First-principles data

Crystal	Space group	System	Method	Remark	Result	measured
CsTi9InSn2Bi4	P-6m2	-	a learned potential, on a structure that the potential relaxed and DFT didn't	-	MLIP-relaxed volume (no DFT relaxation) 23.95 Å^3/atom; formation energy from a machine-learning potential on its own relaxed structure without DFT relaxation -0.283 eV/atom; ΔE_MLIP vs. competing phases (MLIP-relaxed, not DFT-relaxed) 62 meV/atom	-
Ag1 F2 Nb1 O2	Cmmm, no. 65	(010)-oriented surface	r²SCAN	-	surface energy per unit area 0.26 J m-2	-
GaAl4Cr2V5O18	P-1	(001) surface	r²SCAN	-	ionization energy 3.99 eV	-
Cs3 In1 O6	R32, no. 155	(10-11)-oriented surface	r²SCAN	-	surface energy per unit area 0.25 J m-2	-
Bi2HgO2S2	P-4m2	-	r²SCAN	-	atomic volume 19.5 Å^3/atom	-
In1 Mg13 Se7 Te7	R3, no. 146	(10-11)-oriented surface	r²SCAN	may be polar	surface energy per unit area 0.53 J m-2	-
Ba1 Ca1 Cs2 H6	Fm-3m, no. 225	-	r²SCAN	-	atomic volume 23.1 Å^3/atom	-
Ga1 Ir1 La1	Pnma, no. 62	(101)-oriented surface	r²SCAN	on (101), nearest to Ir and La	energy of dissociatively adsorbed CH4 with adjacent fragments, using the r²SCAN functional 0.12 eV	-
chalcopyrite CuAlS2	I-42d	-	HSE06	-	theoretical minimum direct band gap 3.14 eV	band gap = 3.5 eV (chalcopyrite)
Co1 Ni2 Ta1	I4/mmm, no. 139	-	r²SCAN	-	formation energy from the elements -0.23 eV/atom	-
r-BN	-	-	r²SCAN	-	shear modulus G 93 GPa; Young modulus 226 GPa	BN (cubic, F-43m): shear modulus = 409 GPa (isotropic average); BN (hexagonal, P63/mmc): Young's modulus = 35 GPa (ceramic, hot-pressed, perpendicular direction)
Be8 S3 Se7 Zn2	P1, no. 1	-	r2SCAN+rVV10	-	density 4.12 g/cm³; energy above the convex hull of competing phases 33 meV/atom; cohesive energy Ec 4.11 eV/atom	-
Al1 Be16 Zr2	R3m, no. 160	-	r²SCAN	-	atomic volume 9.8 Å^3/atom	-
α-V2O5	Pmmn	-	r²SCAN	-	density 3.39 g/cm³; energy above the convex hull of competing phases 12 meV/atom; cohesive energy Ec 5.83 eV/atom	density = 3.357 g/cm³ (rhombic, 291 K), cohesive energy = 5.56 eV per atom
Hg1 K2	P6_3/mmc, no. 194	(20-23)-oriented surface	r2SCAN+rVV10	-	surface energy per unit area 0.09 J m-2	-
MgSe	I4/m	no spin	r2SCAN+rVV10	-	density 4.06 g/cm³; cohesive energy Ec 3.69 eV/atom	MgSe (phase not stated): cohesive energy = 662 kJ/mol (heats of formation); MgSe (rock salt, Fm-3m): density = 4.2 g/cm³
Al1 As2 Ca2 Li1 Se1	P2/m, no. 10	start: r²SCAN	G0W0@r2SCAN	-	minimum direct gap from r²SCAN-based G₀W₀ 2.13 eV; offset of the smallest direct gap above the band gap in G0W0 starting from r2SCAN 0.00 eV	-
As1 Lu1 O3	Pnma, no. 62	-	r²SCAN	-	theoretical band gap 3.12 eV	-
La1 O4 Ta1	P2/c, no. 13	-	an optimally tuned hybrid (PBE-based, with a spin-orbit correction)	-	theoretical optimally tuned hybrid-functional separation between the lowest direct gap and the fundamental gap 0.26 eV	-
N2 Na2 Ti1	Ibam, no. 72	-	r²SCAN	-	formation energy from the elements -0.89 eV/atom	-
Al1 O3 Y1	Pbcm, no. 57	-	r²SCAN	-	static relative permittivity 25.8	Al1 O3 Y1 (Pnma): static permittivity = 16 (298 K)
C4 Sc1 V4	I4/m, no. 87	-	r²SCAN	-	net magnetization 0.00 μ_B/atom	-
N13 Nb12	I-4m2, no. 119	(001)-oriented surface, slab: large	RPBE	-	RPBE adsorption energy of CO -0.01 eV	-
rock-salt TaC	Fm-3m	-	r²SCAN	-	formation energy from the elements -0.68 eV/atom	formation enthalpy = -144.1 kJ/mol (compiled thermochemical value)
Cu4 P2 Y1	P4_2/mnm, no. 136	(211)-oriented surface	RPBE	-	H adsorption energy (RPBE) -0.40 eV; RPBE adsorption energy of CH3 0.62 eV; DFT-RPBE adsorption energy of atomic hydrogen minus that of CH3 -1.03 eV	-
Cu4 In1 Sc1	F-43m, no. 216	-	LDA	-	net magnetization 0.00 μ_B/atom	-
Mg5 Pb1 Pd5 Rh1	Cmmm, no. 65	-	r²SCAN	-	theoretical band gap 0.00 eV	-
Li2AcInSe4	Ama2	-	a fit to the RPA's screening (on r2SCAN's bands)	-	inverse screening length 1.18 Å⁻¹	-
O7 Re2	P2_12_12_1, no. 19	(001)-oriented surface	r²SCAN	-	ionization energy 9.16 eV	-
As3 H1 Mo3 Na4	P2_1/m, no. 11	spin-paired calculation	r2SCAN+rVV10	-	formation energy from the elements -0.35 eV/atom	-
Bi2 Ni1 Tl1	Pnma, no. 62	(103)-oriented surface, spin-paired calculation	r²SCAN	-	work function Φ 3.78 eV	-
CoRh2Zn	Fm-3m	(110) surface, slab: large	r²SCAN	-	oxygen adsorption energy calculated with the r²SCAN functional 0.43 eV	-